When SrCaS2 (P4/mmm) is calculated with DFT-HSE06, the computed bandgap energy is 3.4 eV. We ran DFT-r2SCAN on the BaGa2GeSe6(110) surface (P1) and found that its surface energy σ is 0.4 J m-2. We ran spin-polarised G0W0 from HSE06 on Mg4VO5 (C2/m) (start: HSE06) and found that its energy of the lowest unoccupied d state relative to the CBM (G0W0 on HSE06) is 1.68 eV. When Ag2Al2Te3Se (C2) is calculated with DFT-HSE06, the computed bandgap energy is 2.0 eV. We ran DFT-PBEsol on the (111) surface of Ti2Cu3 (P4/nmm) and found that its surface energy σ is 2.1 J m-2. As measured, CdTe (F-43m) has a volume of 34.01 Å³/atom (diffraction). When zinc-blende CdTe (F-43m) (no spin) is calculated with r2SCAN+rVV10, the V/N is 35 Å^3/atom. When AgCrO4 (P-1) is calculated with r2SCAN+U, the V/N is 14 Å^3/atom. We ran r2SCANh on Rb2Lu4Cu4S9 (C2/m) and found that its exothermicity of the O2 uptake reaction is 5.54 eV per molecule and its relative mass taken up as O2 in the first step is 2.3 %. We ran DFT-r2SCAN on the Ti2NbC3(010) surface (Pnma) and found that its surface energy σ is 1.6 J m-2. In experiments on LaGaO3 (Pnma), the band gap is 4.4 eV. When cubic perovskite LaGaO3 is calculated with TASK, the computed bandgap energy is 4.8 eV. When the (112) surface of Na4SnS4 (P-421c) is calculated with DFT-r2SCAN, the surface energy σ is 0.4 J m-2. When layered LiRhO2 (R-3m) is calculated with AFQMC on cohesion (against r2SCAN), the AFQMC correction to the cohesive energy is 0.07 eV per atom. As measured, YAlO3 (perovskite, Pnma) has a formation enthalpy of -1813.4 kJ/mol, or -3.7589 eV/atom (298 K). We ran DFT-HSE06 on cubic perovskite YAlO3 and found that its ΔHf is -3.3 eV per atom. We ran DFT-r2SCAN on the CsCrN2(331) surface (Fd-3m) and found that its surface energy σ is 0.7 J m-2. We ran a fit to the RPA's screening (on r2SCAN's bands) on GaSe2 (P-1) and found that its reciprocal screening length is 1.20 Å⁻¹. We ran G0W0 with the Bethe-Salpeter equation (from r2SCAN) on delafossite CuAlO2 (R-3m) and found that its G0W0-BSE energy of the first direct exciton is 2.78 eV and its computed exciton binding energy Eb accounted for in the optical band gap is 0.45 eV. We ran DFT-HSE06 on TlCuMnS2 (I-4m2) and found that its computed bandgap energy is 2.1 eV. When the In3AlN4(11-1) surface (Cm) is calculated with DFT-r2SCAN, the surface energy σ is 1.5 J m-2. When ZrMoN (P4/nmm) is calculated with linear response in r2SCAN, the e-ph coupling parameter λ from the r²SCAN meta-GGA is 0.47. We ran DFT-r2SCAN on the NbMo5(041) surface (Cmmm) and found that its surface energy σ is 3.3 J m-2. We ran the RPA on formation and cohesion (on r2SCAN's orbitals) on L10 FePd (P4/mmm) and found that its RPA cohesive energy is 4.07 eV per atom and its compound formation energy from RPA total energies is -0.179 eV per atom. In the lab, AlN (P63mc) shows a band gap of 6.2 eV (adamantine, 300 K). We ran DFT-r2SCAN on wurtzite AlN (P63mc) and found that its computed bandgap energy is 4.9 eV. We ran diffusion Monte Carlo on cohesion (with LDA's fixed nodes) on Sc4C3 (I-43d) and found that its cohesive energy E_coh from diffusion quantum Monte Carlo is 6.025 eV per atom. We ran DFT-r2SCAN on BaAg3Al2 (P6/mmm) and found that its V/N is 22 Å^3/atom.